First-principles data

Within DFT-r2SCAN, intermetallic Ti₃VMo in R3m, No. 160 is found to have a volume of 16.2 Å³ per atom.

intermetallic Ti₂MoAu in P4/mmm, No. 123 was studied in DFT-r2SCAN, where its volume equals 16.2 Å³ per atom.

Within DFT-HSE06, MgZn₃S₄ (magnesium zinc sulfide) in P4̄3m, No. 215 is found to have a volume of 20.6 Å³ per atom.

Within DFT-r2SCAN, V₆IrSi (vanadium iridium silicide) in Pm3̄, No. 200 is found to have a volume of 13.1 Å³ per atom.

Within DFT-r2SCAN, Pr₂Mn₃CoSi₄ (praseodymium manganese cobalt silicide) in P4̄m2, No. 115 is found to have a volume of 17.4 Å³ per atom.

Within DFT-r2SCAN, BaSr4Ti5O15 in P4/mmm is found to have a volume of 12.1 Å³ per atom.

Within DFT-r2SCAN, LiTl₂InF₆ (lithium thallium indium fluoride) in Fm3̄m, No. 225 is found to have a volume of 14.8 Å³ per atom.

Within DFT-r2SCAN, Sr₂PtH₆ (strontium platinum hydride) in Cmce, No. 64 is found to have a volume of 12.1 Å³ per atom.

Within DFT-r2SCAN, Fe₃PbSi₂ (iron lead silicide) in P6/mmm, No. 191 is found to have a volume of 15.1 Å³ per atom.

ThNi₅Ge₂ (thorium nickel germanide) in Immm, No. 71 (ISPIN = 1) was studied in DFT-r2SCAN, where its volume equals 14.4 Å³ per atom.

monoclinic Cu2SiS3 in Cc was studied in DFT-r2SCAN, where its volume equals 17.4 Å³ per atom.

Within DFT-r2SCAN, orthorhombic YMnO3 in Pnma is found to have a volume of 11.3 Å³ per atom. As measured, YMnO3 (P63cm) has a volume of 12.41 Å³/atom (293 K, diffraction).

Within DFT-r2SCAN, HfNb₂C₂ (hafnium niobium carbide) in Immm, No. 71 is found to have a volume of 13.9 Å³ per atom.

Within DFT-r2SCAN, intermetallic Ca₄PdCu₃ in Pmm2, No. 25 is found to have a volume of 23.5 Å³ per atom.

Within DFT-r2SCAN, intermetallic Fe₃Pt₂ in I4/mmm, No. 139 is found to have a volume of 13.6 Å³ per atom.

Within r2SCAN+rVV10, InGaAsP in R3m is found to have a volume of 24.0 Å³ per atom.

Within DFT-r2SCAN, TlSc₄S₃ (thallium scandium sulfide) in P6₃/mmc, No. 194 is found to have a volume of 19.4 Å³ per atom.

Within r2SCAN+rVV10, Hg3ZnS4 in P-43m is found to have a volume of 23.9 Å³ per atom.

Within DFT-r2SCAN, Mg₂Na₂Si₂O₇ in P3̄1m, No. 162 is found to have a volume of 10.6 Å³ per atom.

Within DFT-r2SCAN, ErNbSi (erbium niobium silicide) in I4/mmm, No. 139 is found to have a volume of 20.1 Å³ per atom.

Within r2SCAN+rVV10, AgBaTeF in P4/nmm, No. 129 is found to have a volume of 24.5 Å³ per atom.

Ba₃Ta₄O₁₂ (barium tantalum oxide) in Im3̄m, No. 229 was studied in DFT-r2SCAN, where its volume equals 13.9 Å³ per atom.

Li₅AlH₈ (lithium aluminum hydride) in Cmmm, No. 65 was studied in DFT-r2SCAN, where its volume equals 9.1 Å³ per atom.

Within r2SCAN+U, inverse spinel Ga₂MgO₄ in Imma, No. 74 is found to have a volume of 10.1 Å³ per atom.